Computed values

According to PET-MAD-S 1.6 (machine-learned potential), RbCsGe2F6 (Pm, no. 6) has an average volume per atom of 21.0 Å³/atom. According to BEEF-vdW, PtLiH (P4/mmm, no. 123) has an average volume per atom of 10.4 Å³/atom. According to rVV10, TiHfSe2Te2 (P2/m, no. 10) (+2% uniaxial strain parallel to [010]) has an average volume per atom of 27.3 Å³/atom. According to r²SCAN+D4, BiBa2K2Sb (P-4m2, no. 115) ((1,1) superlattice) has an average volume per atom of 47.4 Å³/atom. At the PET-OMat-S (machine-learned potential) level, Ni2PdCo (R3m, no. 160) (+2.4% (0001) biaxial strain) shows an average volume per atom of 12.5 Å³/atom. At the DFT (PBEsol) level, Au5SiP (P4/mmm, no. 123) shows an average volume per atom of 17.3 Å³/atom. At the HISS level, Sn2Pb2S3Te (Cm, no. 8) shows an average volume per atom of 28.0 Å³/atom. At the MACE-MPA-0 (machine-learned potential) level, RhRb3H6 (Fm-3m, no. 225) (-0.8% uniaxial strain parallel to [110]) shows an average volume per atom of 16.0 Å³/atom. At the Stillinger-Weber (force field) level, Hg2Cd2SeS2Te (Pm, no. 6) shows an average volume per atom of 27.7 Å³/atom. At the SevenNet-l3i5 (machine-learned potential) level, delafossite CoPdO2 (P = 7.5 GPa) shows an average volume per atom of 11.0 Å³/atom. At the MACE-MPA-0 (machine-learned potential) level, Sn2Sb2Se5 (Cm, no. 8) shows an average volume per atom of 29.7 Å³/atom. At the PET-OMat-S (machine-learned potential) level, Ge3Si3C2 (Pmm2, no. 25) shows an average volume per atom of 16.2 Å³/atom. According to HSE06+D3(BJ), Sc4Se3SCl4 (Fmm2, no. 42) (-2% (001) biaxial strain) has an average volume per atom of 22.6 Å³/atom. At the HISS level, ScSbCr2O6 (R3) (remark: not the ground state) shows an average volume per atom of 11.0 Å³/atom. According to DFT (PBEsol), AlIn (Pmmn, no. 59) has an average volume per atom of 21.4 Å³/atom. At the DFT (r2SCAN) level, SnHfPb2O6 (R3, no. 146) shows an average volume per atom of 17.5 Å³/atom. At the DFT (r2SCAN) level, orthorhombic perovskite lanthanum yttrium oxide (P = 3 GPa) shows an average volume per atom of 15.0 Å³/atom. According to DFT (PBEsol), NbTaSrBa3O9 (P3m1, no. 156) has an average volume per atom of 15.4 Å³/atom. At the r²SCAN+D3(BJ)+SOC level, BaMg2AgZn (I4mm) shows an average volume per atom of 25.6 Å³/atom. At the DFT (r2SCAN) level, ZnCoZr (Cmcm, no. 63) (+1.6% uniaxial strain parallel to [001]) shows an average volume per atom of 15.3 Å³/atom. At the optB88-vdW level, BeCd2MgSSe3 (Pm, no. 6) shows an average volume per atom of 24.5 Å³/atom. At the DFT (PBEsol) level, Na2KRbSe2 (P4mm, no. 99) shows an average volume per atom of 29.4 Å³/atom. At the LAK level, Zn2Be (I4/mmm, no. 139) shows an average volume per atom of 12.8 Å³/atom. At the DFT (r2SCAN) level, SnGeTe4 (P-42c, no. 112) (remark: doubtful: it relaxed to a cell whose proportions differ from the given one's by over 8%) shows an average volume per atom of 37.5 Å³/atom. According to optB88-vdW, Ga5N4Sb (I-4m2, no. 119) has an average volume per atom of 15.2 Å³/atom. According to r²SCAN+D4, La2InTe (Cmcm) has an average volume per atom of 33.5 Å³/atom. At the SG4 level, Ta2NbC2 (R-3m, no. 166) shows an average volume per atom of 12.6 Å³/atom. At the HISS level, BaZnO2 (P3121) shows an average volume per atom of 16.6 Å³/atom. Measurements on it find a volume of 16.84 Å³/atom (diffraction). According to DFT (PBEsol), Mg3Cu3S4Te2 (P3m1) has an average volume per atom of 21.9 Å³/atom. According to DFT (PBEsol), AuLa2CaSr (P4/mmm, no. 123) has an average volume per atom of 39.7 Å³/atom. According to DFT (r2SCAN), IrMoZrHf (P4mm, no. 99) has an average volume per atom of 17.9 Å³/atom. According to DFT (PBEsol), Zn2SSe (R3m, no. 160) (-1% (0001) biaxial strain) has an average volume per atom of 20.4 Å³/atom.